## W₂RuAl₃ in P6₃/mmc
MACE-MPA-0 (machine-learned potential) results
G_VRH: 85.29 GPa
polycrystalline Young's modulus (Hill): 227.5 GPa
single-crystal elastic constant C11: 321.6 GPa
single-crystal elastic constant C12: 158.4 GPa
single-crystal elastic constant C13: 181.5 GPa
single-crystal elastic constant C33: 380.8 GPa

## Cd₂Fe₃Si in R-3m
rSCAN results
electronic DOS in a window of about ±0.2 eV centered on the Fermi energy: 0.574 states/eV per atom
spin polarization near the Fermi level: -43.50 %
largest single-site spin moment (m_max): 2.611 Bohr magnetons

## Ga2Al3As3Sb2 in Imm2
Hartree-Fock results
mean atomic volume: 26 Å³/atom

## CoB in P6₃/mmc
mBEEF results
mean atomic volume: 8 Å³/atom
measured: CoB (Pnma): volume = 7.86 Å³/atom (diffraction)

## AlPO₄ in I-4
r2SCAN meta-GGA results
mass per unit volume: 2.186 g/cm3
average nearest-neighbor distance: 1.559 Å
lattice constant a: 5.008 Å
cell parameter along the c axis: 7.386 Å
mean O-site bond distance (CN = 2): 1.630 Å
measured: a = 4.85, c = 6.6 Å (diffraction); AlPO4 (rhombohedral): density = 2.56 g/cm³ (298 K)

## SnPbGe2Te6 in P312, +0.5% biaxial strain in the (0001) plane
r²SCAN+rVV10 results
mean atomic volume: 34 Å³/atom

## FeSeS in Pmn2₁
DFT (PBEsol) results
remark: doubtful
low-frequency dielectric constant: 31

## chalcopyrite ZnGeAs₂
LC-ωPBE results
calculated smallest valence-to-conduction band gap at the same k-point: 5.809 eV
measured: band gap = 1.15 eV (chalcopyrite, 300 K)

## NaKSeO₄ in I-4
SevenNet-0 (machine-learned potential) results
bulk modulus B: 23 GPa

## Na₂In₂SiGe₃O₁₂ in P1
SevenNet-0 (machine-learned potential) results
bulk modulus B: 79 GPa

## RuRhInSn in F-43m
DFT (PBEsol) results
single-crystal elastic constant C44: 70.71 GPa
Poisson's ratio from the Hill-averaged bulk and shear moduli: 0.360
polycrystalline P-wave velocity: 4.796 km/s
transverse wave speed cT in a polycrystalline solid: 2.240 km/s
elastic Debye temperature θD: 296.3 K

## AuCuCoSn in P3m1, P = 15 GPa
r2SCAN meta-GGA results
lattice constant a: 3.847 Å
cell parameter along the c axis: 4.777 Å
mass per unit volume: 11.88 g/cm3
average nearest-neighbor distance: 2.434 Å
shortest Au–X distance (X in the first shell): 2.509 Å
first-shell Au bond distance (max.): 2.532 Å

## Au₂SiSe₃ in Imm2
DFT-LDA results
mean atomic volume: 24 Å³/atom

## AgCuGa2O4 in P-6m2, at 1.5 GPa
HSE06 hybrid DFT results
calculated smallest valence-to-conduction band gap at the same k-point: 3.132 eV

## Mo₂RuNi in P4/mmm
BEEF-vdW results
remark: without LO-TO splitting
top zone-centre optical mode: 229 1/cm

## Al₃P₂As in P3m1, +1.5% isotropic strain within the (0001) plane
GFN1-xTB (tight binding) results
strain-induced change in total energy: 4.218 meV atom⁻¹
average in-plane normal stress (+ tensile, − compressive): 2.038 GPa

## Zn₂Si₂P₃As in C2
r2SCAN meta-GGA results
mean atomic volume: 20 Å³/atom

## Cu3AuInSn in P3m1
DFT (PBEsol) results
remark: without LO-TO splitting
top zone-centre optical mode: 175 1/cm

## MgZn₂O₃ in I4/mmm, -1.6% isotropic strain within the (001) plane
MS-B86bl results
strain-induced change in total energy: 3.337 meV atom⁻¹
average in-plane normal stress (+ tensile, − compressive): -4.167 GPa

## CaZnOTe in P6₃mc
DD-RSH-CAM results
calculated electronic band gap: 2.8 eV

## SrAgGa₃ in I4mm
DFT (PBEsol) results
calculated electronic band gap: 0.0 eV

## KBrF₂ in P6₃/mmc
r2SCAN meta-GGA results
effective mass of electrons: 1.09 m₀

## Nb2TaIr in P42/mmc
HSE06 hybrid DFT results
electronic DOS in a window of about ±0.2 eV centered on the Fermi energy: 0.306 states/eV per atom

## ScCuAl₂ in P4/mmm
DFT-LDA results
mean atomic volume: 15 Å³/atom

## AlBP₂ in R3m, P = 4 GPa
r2SCAN meta-GGA results
lowest optical phonon frequency at Γ (imaginary shown as negative): 140.7 1/cm
average lattice thermal conductivity at 300 K: 77.67 W/m·K
basal-plane (⊥ c) lattice thermal conductivity at T = 300 K: 77.76 W/m·K
lattice thermal conductivity in the c direction at 300 K: 77.49 W/m·K
average lattice thermal conductivity of the isotopically pure crystal at 300 K: 78.98 W/m·K

## Mg₃Cu₃S₄Te₂ in P3m1, P = 1 GPa
r2SCAN meta-GGA results
volumetric change: -1.708 %

## Sr₂NiCu in Amm2
DFT (PBEsol) results
ΔEf: 0.0 eV per atom

## HfNb3Si2C6 in P3m1
r2SCAN meta-GGA results
electronic DOS in a window of about ±0.4 eV centered on the Fermi energy: 0.367 states/eV per atom

## Zr₂TiAu in P4₂/mmc
PET-MAD-S 1.6 (machine-learned potential) results
single-crystal elastic constant C44: 43.45 GPa
Poisson's ratio from the Hill-averaged bulk and shear moduli: 0.297
polycrystalline P-wave velocity: 4.523 km/s
transverse wave speed cT in a polycrystalline solid: 2.429 km/s
elastic Debye temperature θD: 299.7 K

## Au₄AgIn in C2/m
HSE06 hybrid DFT results
remark: without LO-TO splitting
top zone-centre optical mode: 149 1/cm

## Ir₂Cu₂Ni in R-3m
PET-OMat-S (machine-learned potential) results
remark: without LO-TO splitting
top zone-centre optical mode: 267 1/cm

## B₅Al₃P₅As₃ in P3m1
PET-OMAD-S (machine-learned potential) results
lowest optical phonon frequency at Γ (imaginary shown as negative): 45.14 1/cm